Calculations on a free-standing 2D crystal of ZrPtS$_{2}$Se$_{2}$ in Pm (1-layer) with PET-MAD-S 1.6+D3(BJ) (machine-learned potential) yield a formation energy of -0.93 eV/atom.

Calculations on a neutral Te vacancy (next to 3 Ge and 3 Sb) in a sheet of GeSb2Te4 (28-atom cell, from the pure elements) with DFT-PBE yield a formation energy of 1.46 eV.

With AM05, we obtain for H$_{i}^{0}$ in ordered Sn$_{0.25}$Ge$_{0.75}$ in P3m1 (32-atom cell, Ge-rich growth conditions) (remark: doubtful: it includes the strain energy of another functional's geometry) a formation energy of 0.90 eV.

Calculations on cubic perovskite CsHgF$_{3}$ with DFT-PBE yield a volume of 20.4 Å³/atom. In experiments on it, the volume is 19.09 Å³/atom (diffraction).

Calculations on hcp Y(11-20) (slab thickness = 7.2 Å) with DFT (LDA) yield a density of states within about 0.2 eV of the Fermi level of 1.857 states/eV per atom.

Calculations on WVS2Se2 in P-6m2 with DFT (LDA) yield a density of states within about 0.4 eV of the Fermi level of 0.412 states/eV per atom, a spin polarisation near the Fermi level of -1.53 % and a largest spin moment on one atom of 0.155 μB.

Calculations on V$_{Mg}^{0}$ (site 3 of 3) in Mg$_{5}$ZnO$_{6}$ in Cmmm (24-atom cell, μ$_{i}$ = μ$_{i}$(pure element)) with MS2 (remark: doubtful: it includes the strain energy of another functional's geometry) yield a formation energy of 7.98 eV.

With r2SCAN+D3(BJ), we obtain for a free-standing 2D crystal of Bi$_{2}$Sb$_{4}$Te$_{9}$ in Cm (2L) a cleavage energy of 0.31 J/m2.

Calculations on FeCoNi in P3m1 with SevenNet-0 (machine-learned potential) yield a formation energy of 0.07 eV/atom.

Calculations on IrTe$_{2}$ in C2/m with PET-OMat-S (machine-learned potential) yield a volume of 24.7 Å³/atom. When IrTe2 (C2) is measured, the volume is 23.77 Å³/atom (100 K, diffraction).

Calculations on Al$_{Sn}$ in AgSn$_{2}$ in Fm-3m (on 1 of 16 sublattice sites) with r2SCAN+D3(BJ)+SOC (remark: doubtful) yield a density of states within about 0.4 eV of the Fermi level of 0.458 states/eV per atom.

With DFT-PBEsol, we obtain for PtSSe in P3m1 (remark: doubtful) a density of states within about 0.2 eV of the Fermi level of 0.151 states/eV per atom.

Calculations on Si substituting for Ga (next to 1 N) in Ga2NP in P3m1 (12.5% Si) with DFT-PBE yield a density of states within about 0.4 eV of the Fermi level of 0.129 states/eV per atom.

With DFT (LDA), we obtain for RuAsP in Pmn21 a calculated band gap of 0.33 eV. When RuAsP (phase not stated) is measured, the optical gap is 0.8 eV (298 K, approximate, sintered powder, diffuse reflectance).

With DFT-PBE, we obtain for ordered LiI$_{0.25}$Cl$_{0.75}$ in Pm-3m a highest zone-centre vibration of the computed cell of 361.1 cm⁻¹.

Calculations on FeB-type HfSi(100) (slab thickness = 6.9 Å) with DFT-PBE yield a density of states within about 0.2 eV of the Fermi level of 0.487 states/eV per atom.

Calculations on the (100) surface of rutile VO2 in P42/mnm (11.3 Å film) with DFT-PBE yield a work function of 5.63 eV. Experiment gives VO2 (P21/c) a work function of 4.81 eV.

Calculations on P$_{Se}$ in Li$_{3}$LaCSe in Cm (on 1 of 4 sublattice sites) with hybrid DFT (HSE06) yield a calculated widest gap near the Fermi level of 1.921 eV and a calculated gap between filled and empty levels of 0.000 eV.

Calculations on ordered Sn$_{0.5}$Ge$_{0.25}$Si$_{0.25}$(11-20) in P3m1 (d$_{slab}$ = 6.4 Å, hydrogen termination) with DFT-PBEsol yield an ionization energy of 4.93 eV.

With DFT-PBE, we obtain for RuIn$_{3}$(001) in P4$_{2}$/mnm (slab thickness = 7.2 Å) a work function of 4.13 eV.

With rev-vdW-DF2, we obtain for a neutral Ga vacancy in Nb2GaC in P63/mmc (32-atom cell) a density of states within about 0.4 eV of the Fermi level of 0.427 states/eV per atom.

Calculations on W$_{Hf}$ in SrHfSb$_{4}$ in Aem2 (on 1 of 4 sublattice sites) with DFT-PBE yield a lattice constant a of 18.45 Å, a lattice constant b of 6.226 Å, a lattice constant c of 6.068 Å, a mean distance from the doped site to its 9 nearest neighbours of 3.030 Å and a change in volume per atom of 0.257 %.

Calculations on Li$_{6}$VBr$_{4}$Cl$_{4}$ in I4/mmm with DFT (LDA) (remark: doubtful) yield a hole mass (harmonic mean over directions) of 5.048 m_e.

Calculations on V$_{W}^{0}$ in beta-WB (simulation box of 28 atoms) with DFT-PBEsol yield a mean outward shift of the defect site's first shell of neighbours of -0.065 Å and a largest shift of a host atom of 0.087 Å.